Calculated properties

* monoclinic O8SiTi3 (space group #10), neutral Ti vacancy defect (site 1 of 2), 48-atom cell, chemical potentials of the pure elements: AM05 (remark: doubtful: it includes the strain energy of another functional's geometry) E_form 14.27 eV
* (110) tetragonal Co2Pt surface (space group #139), 7.4 Å slab: HSE net magnetization 1.54 μB/atom
* orthorhombic CoGa2 (space group #70): r²SCAN unit-cell parameter a 4.727 angstrom, lattice parameter b 8.793 angstrom, cell parameter along the c axis 16.20 angstrom
* (11-20) rhombohedral O3PbSn surface (space group #148), 10.9 Å slab: HSE calculated band gap 4.20 eV [experiment: bulk O3PbSn (Fd-3m): band gap 2.8 eV (powder, UV-vis diffuse reflectance)]
* NiNbO4 (space group I41md): GGA-PBEsol unit-cell parameter a 6.558 angstrom, cell parameter along the c axis 5.817 angstrom, volumetric mass density 5.725 g/cm3, average nearest-neighbor distance 1.914 angstrom, shortest interatomic distance d_min 1.905 angstrom
* monoclinic CoPt2Si3 (space group #11): r²SCAN mean separation ⟨d⟩ between platinum and its 6 closest neighbors 2.510 angstrom
* CdHg4S5 (space group Cm), (010) surface, 4.2 Å film: GGA-PBEsol electron affinity (EA) 4.25 eV
* orthorhombic ordered Al2Ge0.5Si0.5O5 (space group #38), neutral O vacancy defect (site 2 of 6), 48-atom cell, chemical potentials of the pure elements: r2SCAN+D3(BJ) (remark: doubtful: it includes the strain energy of another functional's geometry) E_form 7.23 eV
* rhombohedral AuMg2Zn3 (space group #166): LDA electronic density of states near the Fermi level (within about 0.4 eV) 0.256 states/eV per atom
* orthorhombic BaNaO6Ta2 (space group #65), neutral Na on the Ta site, 30-atom cell, chemical potentials of the pure elements: r²SCAN E_form 4.19 eV
* monoclinic CoCu7Pt4 (space group #10): r2SCAN+rVV10 (remark: doubtful: it includes the strain energy of another functional's geometry) heat of formation -0.10 eV/atom
* BaCaZn2Ga2 (space group P-3m1), Tl substituting for Ga, 1 in 8: vdW-DF-cx (remark: doubtful: it includes the strain energy of another functional's geometry) energy of substitution 0.29 eV
* BiSbS4 (space group Cm): rev-vdW-DF2 electron effective mass 0.40 m_e
* monoclinic Al4Fe8U (space group #12), neutral Al on the Fe site (site 1 of 2), periodic cell with 26 atoms: r²SCAN (remark: doubtful) electronic density of states near the Fermi level (within about 0.4 eV) 0.667 states/eV per atom, spin polarization near E_F -34.22 %, net spin magnetisation per cell 26.38 μ_B, maximum site-projected spin moment 2.619 μ_B
* (100) tetragonal Cu2RuTa surface (space group #139), 3.6 Å slab: r2SCAN+SOC electronic density of states near the Fermi level (within about 0.2 eV) 0.642 states/eV per atom
* (100) tetragonal BaBi2Mn2 surface (space group #139), 4.5 Å slab: MACE-MPA-0 (machine-learned potential) (remark: not the ground state) specific surface energy 0.49 J/m^2
* Se8TaZr3, neutral Se vacancy defect (site 3 of 4) in a sheet, periodic cell with 36 atoms: HSE electronic density of states near the Fermi level (within about 0.4 eV) 0.220 states/eV per atom
* trigonal ordered Hf0.75Zr0.25S1.5Se0.5 (space group #156): HISS calculated widest DOS gap near the Fermi level E_F 1.558 eV, calculated gap between the highest occupied and lowest unoccupied levels 1.558 eV
* FeCoPt (space group I4mm), (110) surface, 7.6 Å film: HSE net magnetization 1.91 μB/atom
* trigonal I6Mg2Mn (space group #162), two-dimensional crystal, thickness 1 layer: HSE net magnetization 0.56 μB/atom
* Ti2Rh (space group I4/mmm), In substituting for Rh, 11.1% In: mBEEF electronic density of states near the Fermi level (within about 0.4 eV) 0.607 states/eV per atom
* NbRuNiAl (space group F-43m): HISS electronic density of states near the Fermi level (within about 0.2 eV) 0.627 states/eV per atom, average Fermi velocity 4.245 10⁵ m/s
* monoclinic AsSb3Se6 (space group #11), two-dimensional crystal, thickness 1 layer: r2SCAN+D3(BJ) electron effective mass 0.67 m_e
* La2Ni (space group C2/m): GGA-PBEsol unit-cell parameter a 11.92 angstrom, lattice parameter b 3.755 angstrom, cell parameter along the c axis 8.732 angstrom